Simulation summary

Crystal  Space group  Case  Theory  Remark  Volume [Å³ per atom]  experiment
Ta6GeSi2  No. 189  -  PET-OMat-S (machine-learned potential)  -  16.7  -
Li5NCl2  No. 71  -  r²SCAN  -  15.2  -
CsVS3  C2221  -  r²SCAN  -  26.4  -
Ta4N3  No. 139  -  GGA-PBEsol  -  11.6  -
Pb6SSe3Te2  No. 12  -  GGA-PBEsol  -  29.6  -
Ca2AuN  No. 160  -  r²SCAN  -  20.2  Ca2AuN (Cmcm): volume 19.89 Å³/atom (diffraction)
TiWRhAl3  No. 38  -  GGA-PBEsol  -  14.7  -
NbS  Pm-3m  -  optB88-vdW  -  18.8  NbS (P-6m2): volume 15.55 Å³/atom (diffraction)
Si2CN4  No. 41  under uniaxial strain of +2.4% in the [100] direction  HISS  -  13.2  -
CaRu2S2O4  C2  -  MACE-MPA-0 (machine-learned potential)  doubtful: it relaxed to a cell whose proportions differ from the given one's by over 8%  15.1  -
TiRh2Ge2  No. 139  (001) in-plane biaxial strain of +2%  PET-OMat-S (machine-learned potential)  -  16.6  -
ScZn3GaO6  No. 160  -  GGA-PBEsol  -  11.4  -
ScAlPAs  P3m1  -  MACE-MPA-0 (machine-learned potential)  -  24.9  -
TiTaAl2  Cmmm  -  GGA-PBEsol  -  16.0  -
WPd4  No. 87  -  HSE  -  14.7  -
Al5As2Sb3  Imm2  -  LDA  -  25.8  -
bcc tantalum  -  (111) in-plane biaxial strain of -0.5%  MS-B86bl  -  17.7  unstrained Ta (Im-3m): volume 18.06 Å³/atom (diffraction)
BaSbP  No. 65  4.5 GPa  GGA-PBEsol  -  26.9  -
Fe4TiSi3  P4/mmm  -  LDA  -  10.4  -
MgAgAs-type TiPtGe  -  10 GPa  OFR2  -  16.5  -
InGa2Al2As5  Imm2  -  PET-MAD-S 1.6 (machine-learned potential)  -  23.9  -
BaPt2Zn2  No. 139  -  CHGNet 0.3.0 (machine-learned potential)  -  21.5  -
InGa2AlAs4  No. 25  (100) in-plane biaxial strain of +2.4%  GGA-PBEsol  -  24.8  -
BaPbI  No. 166  under uniaxial strain of +1% in the [11-20] direction  MACE-MPA-0+D3(BJ) (machine-learned potential)  -  42.6  -
Mg2ScSn  P4/mmm  -  rVV10  -  22.0  -
Hg2STe  No. 115  (001) in-plane biaxial strain of +2%  SCAN+rVV10  -  29.9  -
KSrSCl  R3m  -  PET-OMat-S (machine-learned potential)  -  30.8  -
Ca3GeF2  Cmcm  -  r²SCAN  -  21.5  -
La3In2Si  P-3m1  -  HSE  -  28.8  -
La2MnSn  No. 160  -  HSE  not the ground state  30.9  -
YAuSn  No. 186  -  SevenNet-l3i5 (machine-learned potential)  -  24.0  volume 22.87 Å³/atom (diffraction)
CdZnSe2  No. 8  -  r2SCAN+SOC  -  25.6  -